Calculated properties

r2SCAN+U predicts that monoclinic WCrO$_{3}$F (space group C2) has a largest atomic magnetic moment of 2.43 μ_B, a magnetisation μ$_{0M}$ of 0.00 T and an energy gain of the FM state over the most stable alternative spin configuration of -13 meV per magnetic atom.
r2SCAN+U+rVV10 predicts that monoclinic CrScF$_{5}$ (space group C2/c) has an atomic volume of 14.1 Å^3/atom.
r2SCAN+U gives FeThI5Br (space group P1) a theoretical density of 4.90 g/cm3 and a formation energy ΔE$_{cp}$ relative to the most competing phases of 18 meV atom⁻¹.
DFT (r2SCAN) gives tetragonal Co$_{2}$MgP$_{2}$ (space group I4/mmm) a largest atomic magnetic moment of 0.58 μ_B, a magnetisation μ$_{0M}$ of 0.19 T, an abs(P(E$_{F}$)) of 29 % and an energy gain of the FM state over the most stable alternative spin configuration of 0.8 meV per magnetic atom.
DFT (r2SCAN) predicts that monoclinic PtCoO$_{4}$ (space group P2$_{1}$/c) has a modulus of rigidity of 158 GPa and a Young's modulus of 402 GPa.
r2SCAN+U gives cubic Ti$_{2}$AcSrO$_{6}$ (space group Fm$\bar{3}$m) a modulus of rigidity of 100 GPa and a Young's modulus of 255 GPa.
DFT (r2SCAN) gives BaSnS3 (space group Pnma) a ΔH$_{f}$ of -1.33 eV atom⁻¹.
DFT (PBEsol) predicts that KMnF4 (space group P21/c) has a ΔH$_{f}$ of -2.61 eV atom⁻¹.
DFT (r2SCAN) predicts that monoclinic CoBC$_{4}$N$_{4}$ (space group C2/c) has a ΔH$_{f}$ of 0.15 eV atom⁻¹.
hybrid DFT (HSE06) predicts that rhombohedral KAsTe$_{2}$ (space group R$\bar{3}$m) has a calculated band-gap energy of 1.27 eV.
DFT (r2SCAN) gives orthorhombic FeKOSe (space group Ima2) a theoretical density of 3.58 g/cm3, a formation energy ΔE$_{cp}$ relative to the most competing phases of -2 meV atom⁻¹ and a cohesive energy per atom of 4.09 eV atom⁻¹.
DFT (PBE) predicts that cubic RuBa$_{2}$O$_{6}$ (space group Fm$\bar{3}$m) has a net magnetic moment μ of 0.00 μB per atom.
DFT (r2SCAN) gives tetragonal RhNdAs (space group I4$_{1}$md) a theoretical density of 8.42 g/cm3 and a DOS at the Fermi level of 0.473 per eV per atom.
DFT (r2SCAN) gives rhombohedral Sr$_{4}$Ni$_{2}$O$_{11}$As$_{2}$ (space group R$\bar{3}$m) a largest atomic magnetic moment of 1.48 μ_B, a magnetisation μ$_{0M}$ of 0.00 T and an energy gain of the FM state over the most stable alternative spin configuration of -226 meV per magnetic atom.
r2SCAN+rVV10 gives tetragonal MnRbAs (space group P4/nmm) an atomic volume of 26.1 Å^3/atom. In experiments on MnRbAs (P4/nmm), the volume is 26.02 Å³/atom (diffraction).
DFT (r2SCAN) predicts that tetragonal CuLaCaO$_{4}$ (space group I4mm) has an atomic volume of 12.5 Å^3/atom.
r2SCAN+U gives monoclinic iron orthosilicate (Fe$_{2}$SiO$_{4}$) (space group P2$_{1}$/m) a net magnetic moment μ of 0.00 μB per atom.
r2SCAN+U predicts that La2NiGaO6 (space group C2/m) has a net magnetic moment μ of 0.10 μB per atom.
DFT (PBE) predicts that tetragonal Ga$_{4}$La$_{3}$Cl (space group I4/mcm) has a ΔH$_{f}$ of -1.01 eV atom⁻¹.
DFT (r2SCAN) predicts that tetragonal lithium difluorophosphate (LiPO$_{2}$F$_{2}$) (space group P4$_{2}$mc) has a net magnetic moment μ of 0.00 μB per atom.
DFT (r2SCAN) gives UFeNiSi2 (space group P4/nmm) an atomic volume of 14.7 Å^3/atom.
DFT (r2SCAN) gives monoclinic CrAl$_{2}$Se$_{4}$ (space group C2/m) a largest atomic magnetic moment of 3.47 μ_B, a magnetisation μ$_{0M}$ of 0.00 T and an energy gain of the FM state over the most stable alternative spin configuration of -2 meV per magnetic atom.
DFT (PBE) predicts that rhombohedral RhLaSr$_{8}$ (space group R$\bar{3}$m) has a net magnetic moment μ of 0.00 μB per atom.
hybrid DFT (HSE06) gives cubic NbTl$_{3}$Te$_{4}$ (space group I$\bar{4}$3m) a calculated smallest valence-to-conduction band separation at the same k-point of 2.06 eV, a theoretical density of 6.83 g/cm3 and a formation energy ΔE$_{cp}$ relative to the most competing phases of 19 meV atom⁻¹.